Sn2Sb2Se5 (space group P-3m1), neutral Sb-site vacancy (VSb), 36 atoms per supercell, pure elements as reference by hybrid DFT (HSE06) (remark: doubtful: it includes the strain energy of another functional's geometry) -> formation energy 1.22 eV
Ta6Nb (space group R-3) by SevenNet-0 (machine-learned potential) -> formation enthalpy -0.01 eV/atom
CeCuOS (space group P4/nmm), (100) surface, 7.7 Å film by DFT (PBEsol) -> WF 3.05 eV
ScAu2AgGa2 (space group P-3m1), (11-20) surface, 6.7 Å film by DFT (PBEsol) -> surface energy 1.20 J/m²
Ti4As3 (space group I-43d), Sc substituting for Ti, 1 in 16 by DFT-LDA -> average DOS within approximately ±0.4 eV of the Fermi level 0.797 states/eV per atom
Ni2Ge3O8 (space group C2/m), (110)-oriented surface, 14.6-Å-thick slab by vdW-DF2 -> ionisation energy 6.40 eV
CeGaO3 (space group Pnma) by SevenNet-l3i5 (machine-learned potential) -> formation enthalpy -2.57 eV/atom
NbW2Mo8 (space group C2/m), neutral W-site vacancy (VW), 33-atom simulation cell by DFT (r2SCAN) -> average outward displacement of the defect's nearest neighbors -0.009 Å, largest displacement magnitude among host-lattice atoms 0.036 Å
Rb2NbCl6 (space group Fm-3m), vanadium-on-Nb substitution, 1 of 4 replaced by DFT (r2SCAN) (remark: doubtful: the run may have ended in a false, metastable or unconverged electronic or spin state) -> substitutional energy -0.99 eV
MgLaCu (space group P-62m), (10-10) surface, 6.6 Å film by DFT-LDA (remark: doubtful: it includes the strain energy of another functional's geometry) -> surface energy 1.13 J/m²
Na2Te3Mo3O16 (space group C2), neutral interstitial Li (Li_i), 24-atom simulation cell by DFT (PBEsol) -> calculated largest eigenvalue gap in the neighborhood of the Fermi level 2.003 eV, calculated E_gap (HOMO-LUMO) 0.159 eV; vs expt.: undoped Na2Te3Mo3O16 (C2): band gap 2.95 eV
SnMoS3Se (space group C2/m), sheet, 2 layers by hybrid DFT (HSE06) -> WF 6.09 eV